Computed values

r²SCAN gives AuGa2 (space group Fm-3m) a shear modulus of 19 GPa and a Young's modulus of 54 GPa.
r2SCAN+U predicts that Al₂Ni₂Ge₂O₉ (space group P3̄c1, No. 165) has a shear modulus of 126 GPa and a Young's modulus of 322 GPa.
r2SCAN+rVV10 predicts that SbOCl (space group P2₁/c, No. 14) has a shear modulus of 13 GPa and a Young's modulus of 33 GPa.
r²SCAN predicts that Si₄ON₄ (space group Pmc2₁, No. 26) has a shear modulus of 97 GPa and a Young's modulus of 249 GPa.
r2SCAN+rVV10 gives Bi₂CdMgLi₂ (space group P4̄m2, No. 115) a shear modulus of 23 GPa and a Young's modulus of 57 GPa.
r2SCAN+U predicts that V₂P₂O₇ (space group P2₁/c, No. 14) has a shear modulus of 55 GPa and a Young's modulus of 143 GPa.
r²SCAN predicts that AgGeSbO5 (space group Pna21) has a shear modulus of 42 GPa and a Young's modulus of 105 GPa.
r2SCAN+rVV10 gives Ge3TeSe2 (space group P3m1) a shear modulus of 27 GPa and a Young's modulus of 67 GPa.
r2SCAN+rVV10 predicts that Hg₂Si₃S₈ (space group P4̄, No. 81) has a shear modulus of 17 GPa and a Young's modulus of 46 GPa.
r²SCAN predicts that K2SnSi3O9·H2O (space group P212121) has a shear modulus of 39 GPa and a Young's modulus of 94 GPa.
r²SCAN predicts that CeHf7O16 (space group P1) has a shear modulus of 88 GPa and a Young's modulus of 231 GPa.
r²SCAN gives alpha-AlO₂H a shear modulus of 121 GPa and a Young's modulus of 289 GPa. Experimentally, it has a shear modulus of 117.2 GPa (by Brillouin spectroscopy, on a single crystal).
r2SCAN+rVV10 gives TaAl₂Dy₄LiO₁₂ (space group P1̄, No. 2) a shear modulus of 96 GPa and a Young's modulus of 243 GPa.
r²SCAN predicts that Pd₂Cu₃AgO₆ (space group Pmna, No. 53) has a shear modulus of 33 GPa and a Young's modulus of 92 GPa.
r2SCAN+rVV10 gives VKO₃ (space group Pbcm, No. 57) a shear modulus of 15 GPa and a Young's modulus of 39 GPa.
r²SCAN predicts that YCoC (space group P4/mmm) has a shear modulus of 75 GPa and a Young's modulus of 189 GPa.